First-principles data

Crystal & Symmetry & Case & Theory & Remark & Result & lab value \\
\hline
CoAl & #10 & - & DFT-PBEsol & - & density of electronic states g(E) within roughly 0.2 eV on either side of the Fermi level 0.686 states/eV per atom; spin polarization ratio near the Fermi energy -17.99 %; largest atomic spin magnetic moment 0.796 Bohr magnetons & - \\
NaLiFe$_{2}$Bi$_{2}$ & #99 & - & DFT-PBEsol & - & density of electronic states g(E) within roughly 0.2 eV on either side of the Fermi level 0.363 states/eV per atom; largest atomic spin magnetic moment 2.509 Bohr magnetons & - \\
Sc$_{3}$PbC & #221 & (001) biaxial strain, ε = +0.75% & optB88-vdW & - & density of electronic states g(E) within roughly 0.2 eV on either side of the Fermi level 0.539 states/eV per atom & - \\
TiInO3 & R3c & - & MS2 & - & density of electronic states g(E) within roughly 0.2 eV on either side of the Fermi level 0.551 states/eV per atom & - \\
Ti4Al2CN & P-3m1 & -3.6% biaxial strain in the (10-10) plane & DFT-PBEsol & - & density of electronic states g(E) within roughly 0.2 eV on either side of the Fermi level 0.429 states/eV per atom; strain energy per atom 40.39 meV per atom; avg. in-plane stress (+ = tension) -14.16 GPa & - \\
ZrN & P63/mmc & -1% uniaxial strain along [0001] & DFT-r2SCAN & - & density of electronic states g(E) within roughly 0.2 eV on either side of the Fermi level 0.306 states/eV per atom; avg. Fermi velocity v$_{F}$ 4.742 10⁵ m/s; strain energy per atom 1.938 meV per atom; uniaxial stress σ (positive in tension) -4.991 GPa & - \\
Sr$_{2}$N & #166 & at the lattice parameters of Ca$_{2}$N & rev-vdW-DF2 & - & density of electronic states g(E) within roughly 0.2 eV on either side of the Fermi level 0.364 states/eV per atom; avg. Fermi velocity v$_{F}$ 4.131 10⁵ m/s & - \\
TiVSi$_{2}$ & #71 & +1% uniaxial strain parallel to [001] & PW91 & - & density of electronic states g(E) within roughly 0.2 eV on either side of the Fermi level 0.645 states/eV per atom; avg. Fermi velocity v$_{F}$ 4.048 10⁵ m/s & - \\
WMo$_{2}$ & #164 & +2.4% uniaxial strain parallel to [0001] & DFT-r2SCAN & - & density of electronic states g(E) within roughly 0.2 eV on either side of the Fermi level 0.497 states/eV per atom; avg. Fermi velocity v$_{F}$ 8.073 10⁵ m/s; strain energy per atom 9.067 meV per atom; uniaxial stress σ (positive in tension) 7.053 GPa & - \\
α-NbPd$_{3}$ & - & - & DFT-PBEsol & - & density of electronic states g(E) within roughly 0.2 eV on either side of the Fermi level 0.466 states/eV per atom; avg. Fermi velocity v$_{F}$ 4.581 10⁵ m/s & - \\
rutile WO2 & P42/mnm & - & DFT-PBEsol & - & density of electronic states g(E) within roughly 0.2 eV on either side of the Fermi level 0.251 states/eV per atom & - \\
CuAgIn$_{5}$Sn & #99 & - & LAK & doubtful & density of electronic states g(E) within roughly 0.2 eV on either side of the Fermi level 0.330 states/eV per atom & - \\
In2AsSb & C222 & -0.5% uniaxial strain along [100] & DFT-PBEsol & - & density of electronic states g(E) within roughly 0.2 eV on either side of the Fermi level 0.399 states/eV per atom; strain energy per atom 0.132 meV per atom; uniaxial stress σ (positive in tension) -0.323 GPa & - \\
WMoAs2I2 & P-6m2 & - & DFT (LDA) & - & density of electronic states g(E) within roughly 0.2 eV on either side of the Fermi level 0.763 states/eV per atom & - \\
TaGe & #109 & - & DFT-PBEsol & - & density of electronic states g(E) within roughly 0.2 eV on either side of the Fermi level 0.857 states/eV per atom; avg. Fermi velocity v$_{F}$ 2.372 10⁵ m/s & - \\
Pt$_{2}$Al$_{3}$ & #164 & -2.4% biaxial (0001) strain at constant perpendicular cell length & DFT-PBE & - & density of electronic states g(E) within roughly 0.2 eV on either side of the Fermi level 0.165 states/eV per atom & - \\
hcp Fe & P63/mmc & - & r2SCAN+rVV10 & - & density of electronic states g(E) within roughly 0.2 eV on either side of the Fermi level 1.164 states/eV per atom; avg. Fermi velocity v$_{F}$ 3.829 10⁵ m/s & - \\
Si2CGe & R3m & - & DFT-PBE & - & density of electronic states g(E) within roughly 0.2 eV on either side of the Fermi level 0.127 states/eV per atom & - \\
VGe$_{2}$Sb & #160 & - & rev-vdW-DF2 & - & density of electronic states g(E) within roughly 0.2 eV on either side of the Fermi level 0.821 states/eV per atom; avg. Fermi velocity v$_{F}$ 2.372 10⁵ m/s & - \\
CuAl$_{3}$ & #194 & at the lattice parameters of IrAl$_{3}$ & DFT-PBE & - & density of electronic states g(E) within roughly 0.2 eV on either side of the Fermi level 0.427 states/eV per atom & - \\
Ti$_{2}$Fe$_{4}$SnC & #123 & at p = 12 GPa & DFT-PBEsol & doubtful & density of electronic states g(E) within roughly 0.2 eV on either side of the Fermi level 0.271 states/eV per atom & - \\
Fe$_{5}$Ni$_{3}$ & #21 & (001) biaxial strain, ε = +1% & DFT (LDA) & - & density of electronic states g(E) within roughly 0.2 eV on either side of the Fermi level 0.836 states/eV per atom; spin polarization ratio near the Fermi energy -60.67 %; largest atomic spin magnetic moment 2.694 Bohr magnetons & - \\
PdSeTe & P3m1 & - & vdW-DF-cx & - & density of electronic states g(E) within roughly 0.2 eV on either side of the Fermi level 0.447 states/eV per atom; avg. Fermi velocity v$_{F}$ 6.303 10⁵ m/s & - \\
MoVTe$_{4}$ & #187 & (0001) biaxial strain, ε = -1.5% & DFT-PBEsol & doubtful & density of electronic states g(E) within roughly 0.2 eV on either side of the Fermi level 0.267 states/eV per atom; spin polarization ratio near the Fermi energy -15.25 % & - \\
La$_{3}$Tl & #221 & (001) biaxial strain, ε = +1.5% & DFT-PBEsol & - & density of electronic states g(E) within roughly 0.2 eV on either side of the Fermi level 1.379 states/eV per atom; strain energy per atom 2.134 meV per atom; avg. in-plane stress (+ = tension) 0.795 GPa & - \\
wüstite (FeO) & - & (001) biaxial strain, ε = +0.5% & DFT-PBEsol & - & density of electronic states g(E) within roughly 0.2 eV on either side of the Fermi level 0.655 states/eV per atom; avg. Fermi velocity v$_{F}$ 3.128 10⁵ m/s; spin polarization ratio near the Fermi energy -93.79 %; largest atomic spin magnetic moment 3.604 Bohr magnetons; strain energy per atom 0.416 meV per atom; avg. in-plane stress (+ = tension) 1.487 GPa & FeO (Fm-3m): ordered moment = 4.03 μB (for Fe, for the composition Fe₀.₉₉O, at 8 K, by neutron diffraction, on a powder) \\
CuCl$_{2}$ & #123 & - & DFT (LDA) & doubtful & density of electronic states g(E) within roughly 0.2 eV on either side of the Fermi level 0.541 states/eV per atom & - \\
CuO & #186 & at p = 2.5 GPa & DFT-r2SCAN & - & density of electronic states g(E) within roughly 0.2 eV on either side of the Fermi level 1.035 states/eV per atom; avg. Fermi velocity v$_{F}$ 2.439 10⁵ m/s & - \\
RuNiGe$_{4}$ & #166 & +2% uniaxial strain parallel to [11$\bar{2}$0] & DFT-PBEsol & - & density of electronic states g(E) within roughly 0.2 eV on either side of the Fermi level 0.494 states/eV per atom; strain energy per atom 1.061 meV per atom; uniaxial stress σ (positive in tension) 1.128 GPa & - \\
Ga$_{3}$Ge & #12 & - & DFT-r2SCAN & - & density of electronic states g(E) within roughly 0.2 eV on either side of the Fermi level 0.383 states/eV per atom & - \\
AgIn & P4/mmm & +3% biaxial strain in the (110) plane, other dimensions held & MS2 & - & density of electronic states g(E) within roughly 0.2 eV on either side of the Fermi level 0.346 states/eV per atom; avg. Fermi velocity v$_{F}$ 12.12 10⁵ m/s & - \\
Ta6AgAl & Pm-3 & +0.75% biaxial strain in the (001) plane & DFT (LDA) & - & density of electronic states g(E) within roughly 0.2 eV on either side of the Fermi level 1.396 states/eV per atom; strain energy per atom 2.181 meV per atom; avg. in-plane stress (+ = tension) 2.899 GPa & - \\